Computed values

Within LAK, trinickel aluminide (Fm-3m) (pressurized to 12 GPa) is found to have a theoretical band gap of 0.00 eV. When Ni3Al (Cu3Au type, Pm-3m) at ambient pressure is measured, the band gap is 0 eV (a metal, no gap).
Within HSEsol, InBP2 (P-4m2) is found to have a theoretical band gap of 0.76 eV.
Within HSE, Al2NP (P3m1) (under biaxial strain of +1.2% in the (0001) plane) is found to have a theoretical band gap of 0.31 eV.
Within PBE0@PBE, NbLaBa2S6 (C2/m) is found to have a theoretical band gap of 2.54 eV.
Within HSE03, spinel magnesium scandium sulfide is found to have a theoretical band gap of 2.38 eV. Experiment gives it a band gap of 3.0 eV (powder, 300 K, optical).
Within PBE+D3(BJ), ordered TiNCl0.5Br0.5 (Pmm2) (under biaxial strain of +0.75% in the (001) plane) is found to have a theoretical band gap of 0.55 eV.
Within r²SCAN, Pt2NCl (P4_2) (under biaxial strain of +1.5% in the (001) plane) is found to have a theoretical band gap of 0.00 eV.
akimotoite (MgSiO3) (R-3) was studied in HSEsol, where its theoretical band gap equals 7.95 eV. In the lab, MgSiO3 (enstatite, Pbca) shows a band gap of 8.8 eV (300 K, normal-incidence specular reflectance).
CuAu-ordered GaAlN2 (P-4m2) was studied in GGA-PBEsol, where its theoretical band gap equals 2.80 eV.
La2YAl3O9 (Cmmm) (+2.4% biaxial strain in the (001) plane) was studied in HSE06@PBE, where its theoretical band gap equals 4.58 eV.
ordered Sn0.5Ge0.5S0.25Se0.75 (Pm) was studied in WC, where its theoretical band gap equals 0.50 eV.
GaAlBAs3 (P3m1) was studied in GW (G₀W₀@PBE), where its theoretical band gap equals 0.73 eV.
chromium tantalate (I4_1md) (FM spin arrangement) was studied in GGA-PBE, where its theoretical band gap equals 1.24 eV. Experimentally, CrTaO4 (alloy, P42/mnm) has a band gap of 2.82 eV (UV-vis diffuse reflectance).
Within HSE, VPbAs2Cl2 (P2/m) (at 0.5 GPa) is found to have a theoretical band gap of 0.00 eV.
HgSiBi2 (P3m1) (at 4.5 GPa) was studied in r²SCAN, where its theoretical band gap equals 0.00 eV.
Within optB88-vdW, ordered GaP0.25As0.25Sb0.5 (Cm) (under biaxial strain of +0.8% in the (001) plane) is found to have a theoretical band gap of 0.00 eV.
ZrGe2N4 (R3m) was studied in HSE, where its theoretical band gap equals 2.11 eV.
Within RPBE, HfTaC2 (P-6m2) is found to have a theoretical band gap of 0.00 eV.
Mo2W (Fmmm) (ε_[001] = +1%, uniaxial) was studied in GGA-PBEsol, where its theoretical band gap equals 0.00 eV.
Within HSE06@PBE, ZnSnSSe (P-6m2) (pressurized to 2 GPa) is found to have a theoretical band gap of 1.22 eV.
ordered CeSn0.5Si0.5O4 (I-4m2) (under biaxial strain of -2% in the (110) plane) was studied in PBE0, where its theoretical band gap equals 3.74 eV.
ordered Ta0.5Nb0.5N (P-6m2) (under biaxial strain of +2% in the (11-20) plane) was studied in GGA-PBEsol, where its theoretical band gap equals 0.00 eV.
lanthanum aluminum oxide (I4/mcm) (ε_[001] = +3%, uniaxial) was studied in PBE0@PBE, where its theoretical band gap equals 5.55 eV. When unstrained LaAlO3 (amorphous) is measured, the band gap is 5.6 eV.
ordered Ba0.5Sr0.5HfO3 (P4/mmm) was studied in PBE0@PBE, where its theoretical band gap equals 6.15 eV.